Calculated properties

DFT (PBEsol) run on MoAl5 (space group #182), -1% uniaxial strain along [0001] finished: cell volume per atom = 15.0 A^3/atom [observed: unstrained MoAl5 (P6322): volume 15.43 Å³/atom (diffraction)]
rev-vdW-DF2 run on orthorhombic GeS (space group Pnma), +3% biaxial strain in the (100) plane finished: cell volume per atom = 21.9 A^3/atom [observed: unstrained GeS (Pnma): volume 20.48 Å³/atom (diffraction)]
DFT (PBEsol) run on PdNi6 (space group #71), -0.8% biaxial strain in the (010) plane finished: cell volume per atom = 11.0 A^3/atom
rev-vdW-DF2 run on ordered MoTe1.75S0.25 (space group #8) finished: cell volume per atom = 24.5 A^3/atom
MACE-MPA-0 (machine-learned potential) run on ordered Cs0.5Rb0.5Br (space group #164) finished: cell volume per atom = 47.0 A^3/atom
DFT-LDA run on NiSi3P4 (space group #121), +3% uniaxial strain along [110] finished: cell volume per atom = 17.3 A^3/atom [observed: unstrained NiSi3P4 (I-42m): volume 17.22 Å³/atom (diffraction)]
MS2 run on TaWO4 (space group #119) finished: cell volume per atom = 11.2 A^3/atom
DFT (PBEsol) run on HfZr2TiO8 (space group P-42m), at 10 GPa finished: cell volume per atom = 10.3 A^3/atom
DFT (PBEsol) run on W3RuCN3 (space group #156) finished: cell volume per atom = 10.1 A^3/atom
PET-OMAD-S (machine-learned potential) run on HfTiTaN3 (space group #156) finished: cell volume per atom = 10.4 A^3/atom
r2SCAN meta-GGA run on GeSiO4 (space group Cc) finished: cell volume per atom = 14.7 A^3/atom
DFT-LDA run on ordered GaSe0.5S0.5 (space group #160) finished: cell volume per atom = 22.2 A^3/atom
revTPSS run on HfTa5C6 (space group #164) finished: cell volume per atom = 11.2 A^3/atom
PET-OMat-S (machine-learned potential) run on SnSi3C2Ge2 (space group #8), +0.5% biaxial strain in the (001) plane finished: cell volume per atom = 16.8 A^3/atom
DFT-LDA run on hcp titanium, +2.4% biaxial strain in the (0001) plane finished: cell volume per atom = 16.7 A^3/atom [observed: unstrained Ti (P63/mmc): volume 17.66 Å³/atom (diffraction)]
GFN1-xTB (tight binding) run on bct tin (space group #139), started as Immm finished: cell volume per atom = 19.8 A^3/atom [observed: volume 29.51 Å³/atom (diffraction)]